First-principles data

Formula	Symmetry	System	measured	Method	Remark	Result
ordered AlAs0.5Sb0.5	R3m	uniaxially strained by +0.5% along [11-20]	-	PET-MAD-S 1.6 (machine-learned potential)	-	average κL at room temperature 37.89 W/m-K; lattice contribution to the thermal conductivity normal to the c axis at room temperature 40.54 W/m-K; c-axis lattice thermal conductivity at room temperature 32.59 W/m-K; average κL at room temperature (isotopically pure) 38.56 W/m-K
chalcopyrite zinc silicon nitride	-	-	ZnSiN2 (Pna21): refractive index = 2.179 (film, at 676.4 nm, in the basal plane, TE min guided mode, assumed to be n_x)	HSE06+BSE	-	real part of the complex refractive index at 589 nm with excitonic effects 2.316
B2 PdCu	Pm-3m	-	-	PBEsol	without LO-TO splitting	highest-frequency Γ mode without LO–TO splitting 223 cm⁻¹
ZrScGe4	F-43m	-	-	HSE06	-	calculated band-gap energy 0.00 eV
Zr2Hf2O	P4/mmm	-	-	MACE-MPA-0 (machine-learned potential)	-	K0 130 GPa
IrCoYGe2	I-4m2	-	-	r2SCAN	-	K0 152 GPa
Al2AgNaS2Te2	C2	-	-	r2SCAN	-	unit-cell parameter a 8.696 Å; b 10.58 Å; unit-cell parameter c 6.067 Å; ρ 3.983 g cm⁻³; ⟨dNN⟩ 2.467 Å; lattice parameter β (conventional cell) 131.1 degrees
RhBa4AsCl2	P2/m	-	-	evGW@r2SCAN	-	calculated band-gap energy 1.52 eV
ZnHf3	Pm-3m	-	-	PET-OMat-S (machine-learned potential)	without LO-TO splitting	highest-frequency Γ mode without LO–TO splitting 152 cm⁻¹
AuGa	Pnma	-	band gap = 0 eV (a metal, no gap)	HSE06	doubtful: it relaxed to a cell whose proportions differ from the given one's by over 8%	calculated band-gap energy 0.00 eV
ZnHgCd2S4	R3m	-	-	LDA	-	calculated min. direct gap 0.686 eV
TlNiCoMn	F-43m	-	-	r2SCAN	-	formation energy per atom 0.11 eV atom⁻¹
AuCuGa2Te2Se2	C2	-	-	r2SCAN+SOC	-	cell volume per atom 25.8 A^3/atom
ZnLi2Cl2Br2	Cmmm	-	-	PBEsol+D3(BJ)	-	lowest optical phonon frequency at Γ (imaginary shown as negative) 82.13 cm⁻¹
LaTlTe2	R3m	-	-	r2SCAN	without LO-TO splitting	highest-frequency Γ mode without LO–TO splitting 133 cm⁻¹
Mo3Nb2Ti	Amm2	-	-	r2SCAN	-	cell volume per atom 16.5 A^3/atom